Calculated properties

Within PBEsol0, neutral interstitial O in Ni2Y2O7 (#227) (44-atom cell) is found to have a calculated max. energy gap near EF of 2.359 eV and a calculated occupied-unoccupied gap of 2.359 eV.
Experimentally, undoped La2O3 (P-3m1) has a band gap of 5.7 eV. Sr substituting for La (site 2 of 3) in La2O3 (#148) (1 in 12) was studied in HSE12s, where its calculated max. energy gap near EF equals 4.749 eV, its calculated occupied-unoccupied gap equals 0.000 eV, its net magnetic moment of the simulation cell (spin only) equals 1 μ_B and its highest spin magnetic moment among all atomic sites equals 0.162 μ_B.
Within HSEsol, an atomically thin sheet of ordered PtSe1.5Te0.5 is found to have a calculated max. energy gap near EF of 0.804 eV and a calculated occupied-unoccupied gap of 0.804 eV.
Measurements on undoped HfBaN2 (P4/nmm) find a band gap of 2.17 eV (polycrystal, optical absorption edge). P substituting for N (6-fold site) in HfBaN2 (#129) (1 in 16) was studied in DFT-LDA, where its calculated max. energy gap near EF equals 0.938 eV and its calculated occupied-unoccupied gap equals 0.938 eV.
Measurements on undoped InAgSe2 (chalcopyrite, I-42d) find a band gap of 1.2 eV (direct). Within r2SCAN+D3(BJ), vanadium substituting for In in chalcopyrite InAgSe2 (1 in 8) is found to have a calculated max. energy gap near EF of 0.555 eV and a calculated occupied-unoccupied gap of 0.555 eV.
Within HSE06 hybrid DFT, ordered CdS0.25Se0.75 (#6) is found to have a calculated max. energy gap near EF of 1.630 eV and a calculated occupied-unoccupied gap of 1.630 eV.
Within r2SCAN meta-GGA, Nb substituting for Hf in half-Heusler IrHfSb (1 in 16) is found to have a calculated max. energy gap near EF of 1.266 eV and a calculated occupied-unoccupied gap of 0.000 eV.
Lu substituting for Zr in pyrochlore-type Zr2La2O7 (1 in 8) was studied in HSE06 hybrid DFT, where its calculated max. energy gap near EF equals 4.976 eV, its calculated occupied-unoccupied gap equals 0.000 eV, its net magnetic moment of the simulation cell (spin only) equals 1 μ_B and its highest spin magnetic moment among all atomic sites equals 0.176 μ_B.
ordered Ga0.5Al0.5Te (#187) was studied in MN15, where its calculated max. energy gap near EF equals 2.376 eV and its calculated occupied-unoccupied gap equals 2.376 eV.
Zn3Cd3S4Se2 (#115) was studied in DFT-LDA, where its calculated max. energy gap near EF equals 0.859 eV and its calculated occupied-unoccupied gap equals 0.859 eV.
Measurements on undoped Sb2SeTe2 (R-3m) find a band gap of 0.34 eV (296 K, optical transmission). A neutral Se monovacancy in Sb2SeTe2 (#11) (40-atom cell) was studied in OFR2, where its calculated max. energy gap near EF equals 0.269 eV and its calculated occupied-unoccupied gap equals 0.269 eV.
InGaAl2N4 (Amm2) was studied in DFT (PBEsol), where its calculated max. energy gap near EF equals 1.633 eV and its calculated occupied-unoccupied gap equals 1.633 eV.
P substituting for O (1-fold site) in TiBi2O5 (#36) (1 in 20) was studied in DD-PBE0, where its calculated max. energy gap near EF equals 1.915 eV, its calculated occupied-unoccupied gap equals 1.915 eV, its net magnetic moment of the simulation cell (spin only) equals 1 μ_B and its highest spin magnetic moment among all atomic sites equals 0.470 μ_B.
Within DFT-LDA, a neutral As monovacancy (site 6 of 8) in Al4Ga3InAs8 (#6) (64-atom cell) is found to have a calculated max. energy gap near EF of 0.546 eV and a calculated occupied-unoccupied gap of 0.000 eV.
As substituting for Sb in CaCsSbBr6 (#149) (25% As) was studied in HSE06 hybrid DFT, where its calculated max. energy gap near EF equals 3.823 eV and its calculated occupied-unoccupied gap equals 3.823 eV.
BaB2PbO6 (#148) was studied in HISS, where its calculated max. energy gap near EF equals 4.535 eV and its calculated occupied-unoccupied gap equals 4.535 eV.
Se substituting for Te in MgTe2 (#58) (1 in 32) was studied in ωB97X, where its calculated max. energy gap near EF equals 5.845 eV and its calculated occupied-unoccupied gap equals 5.845 eV.
Within r2SCAN+D3(BJ)-ATM, ScOF (#70) is found to have a calculated max. energy gap near EF of 5.317 eV and a calculated occupied-unoccupied gap of 5.317 eV.
Neutral antisite In on the Al sublattice in AlInCaS4 (#63) (28-atom cell) was studied in DD-RSH-CAM, where its calculated max. energy gap near EF equals 3.224 eV and its calculated occupied-unoccupied gap equals 3.224 eV.
When undoped Sb2Te3 (tetradymite, R-3m) is measured, the band gap is 0.3 eV (298 K). Within r2SCAN0, Re substituting for Sb in rhombohedral Sb2Te3 (#166) (1 in 14) (remark: doubtful: a hybrid seldom loses a moment, so this one has probably kept a false state from its start) is found to have a calculated max. energy gap near EF of 1.304 eV, a calculated occupied-unoccupied gap of 1.304 eV, a net magnetic moment of the simulation cell (spin only) of 0.000 μ_B and a highest spin magnetic moment among all atomic sites of 0.001 μ_B.
In the lab, undoped SnCaO3 (R-3) shows a band gap of 4.4 eV (powder, optical absorption). Within HSE06 hybrid DFT, Mo substituting for Ca in ilmenite-type SnCaO3 (1 in 8) (remark: doubtful: the moment doesn't fit the electron count, so bands are partly filled on this k-mesh) is found to have a calculated max. energy gap near EF of 2.200 eV, a calculated occupied-unoccupied gap of 0.000 eV, a net magnetic moment of the simulation cell (spin only) of 3 μ_B and a highest spin magnetic moment among all atomic sites of 2.042 μ_B.
Within HISS, a neutral Cd monovacancy (site 1 of 2) in Zn2Cd2S3Se (#160) (32-atom cell) is found to have a calculated max. energy gap near EF of 2.188 eV, a calculated occupied-unoccupied gap of 0.000 eV, a net magnetic moment of the simulation cell (spin only) of 2 μ_B and a highest spin magnetic moment among all atomic sites of 0.392 μ_B.
Experiment gives undoped Se (P3121) a band gap of 1.79 eV. A neutral monovacancy (site 2 of 4) in Se (#19) (32-atom cell) was studied in r2SCAN-L, where its calculated max. energy gap near EF equals 1.427 eV and its calculated occupied-unoccupied gap equals 1.427 eV.
When undoped NbLiO3 (ferroelectric, R3c) is measured, the optical gap is 3.78 eV (direct, optical absorption). Se substituting for Nb in ilmenite NbLiO3 (1 in 8) was studied in evGW0@r2SCAN, where its calculated max. energy gap near EF equals 2.561 eV and its calculated occupied-unoccupied gap equals 2.206 eV.